Computed values

We ran LDA on the Si2TiZr (100) surface in Pmn21, orthorhombic (t_film = 3.7 Å) and found that its work function is 4.26 eV.

When a neutral tellurium-on-selenium antisite (Te_Se) in a sheet of MoSeTe (36-atom supercell) is calculated with PBE (remark: doubtful), the ionization potential is 5.40 eV.

When P-gold monobromide is calculated with PBE+D3, the hole mass (harmonic mean over directions) is 0.959 m_e.

We ran MACE-MPA-0 (machine-learned potential) on the (11-20) surface of Cs2PdC2 in P-3m1 (8.6 Å film) and found that its surface energy is 0.28 J/m².

Experimentally, bulk Ta2O5 (Amm2) has a band gap of 4.0 eV (powder, diffuse reflectance). When a (010) slab of tantalum(V) oxide (Ta2O5) in Pmmn, orthorhombic (t_film = 13.0 Å) is calculated with PBEsol, the calculated band gap is 0.86 eV.

When the CoFe (010) surface in Cmmm, orthorhombic (t_film = 8.0 Å) is calculated with LDA, the density of states within about 0.2 eV of the Fermi level is 0.907 states/eV per atom, the spin polarisation near the Fermi level is -70.20 % and the largest spin moment on one atom is 2.898 μB.

Experiment gives TiO2 (anatase, I41/amd) a band gap of 3.2 eV (bulk). When titania (TiO2) in P42/nmc, tetragonal is calculated with AM05, the calculated band gap is 2.42 eV.

In the lab, undoped WS2 (2H, P63/mmc) shows a band gap of 1.35 eV. When an arsenic substitutional on sulfur (As_S) in 2H-tungsten disulphide (+2.4% (0001) epitaxial strain, dopant fraction 1/16) is calculated with LDA, the calculated widest gap near the Fermi level is 0.382 eV and the calculated gap between filled and empty levels is 0.000 eV.

We ran PBEsol on a titanium substitutional on niobium (Ti_Nb) in Co2Nb in Fd-3m, cubic (1/8 substitution) and found that its substitution energy is -0.42 eV.

When CuScO2 (R-3m) is measured, the optical gap is 3.88 eV (3-layer polytype, powder, UV-vis absorption spectra). When delafossite copper scandium oxide in R-3m, rhombohedral is calculated with HSE06, the calculated widest gap near the Fermi level is 3.699 eV and the calculated gap between filled and empty levels is 3.699 eV.

We ran PET-OMat-S (machine-learned potential) on a neutral As-on-Br antisite (site 1 of 2) in CrAsBr in R3m (24-atom cell, from the pure elements) and found that its formation energy is 1.74 eV.

When a tin substitutional on bismuth (Sn_Bi) in Al2Bi2Cl8Cu2S3 in P63/m, hexagonal (1/4 substitution) is calculated with PBE+D3(BJ) (remark: doubtful), the net spin moment of the cell is 0.202 μB and the largest spin moment on one atom is 0.052 μB.